DFT (r2SCAN) predicts that a nitrogen-for-oxygen substitution in α-GaAgO2 (1 of 14 replaced) has an a-axis length of 3.000 Å, a c lattice constant of 18.52 Å, a ⟨d⟩ from the doped site to its 4 NNs of 1.982 Å and a change in average atomic volume of -0.026 %.
PET-OMat-S (machine-learned potential) gives a 2D sheet of In8Se4TeS3 a formation enthalpy of -0.50 eV/atom.
hybrid DFT (HSE06) gives Pb2TeSe (P4/mmm) a computed band gap of 0.72 eV. When PbSe0.5Te0.5 (alloy, Fm-3m) is measured, the band gap is 0.3 eV (300 K, optical gap).
DFT (r2SCAN) predicts that orthorhombic Hf2CSi (Pmc2_1) has a mass density of 11.66 g/cc, an avg. NN distance r_NN of 2.349 Å, an a-axis length of 3.406 Å, a unit-cell parameter b of 4.990 Å, a c lattice constant of 6.656 Å and an average distance between Hf and its 7 nearest neighbours of 2.607 Å.
rev-vdW-DF2 predicts that a sheet of NiGa2S4 (P-3m1) (2 layers) has an E_vac − E_F of 4.55 eV.
DFT (PBE) predicts that monoclinic ordered Ge0.5Sn0.5O2 (P2_1) (remark: doubtful) has an a-axis length of 5.231 Å and a unit-cell parameter b of 4.926 Å.
DFT (PBEsol) gives a neutral Si vacancy in FeB-type TiSi (Pnma) (32-atom cell) a DOS within ~0.4 eV of E_F of 0.571 states/eV per atom.
DFT-LDA predicts that a neutral Al vacancy (next to 9 Al and 3 Mo) in MoAl5 (R-3c) (48-atom cell) has a DOS within ~0.4 eV of E_F of 0.209 states/eV per atom.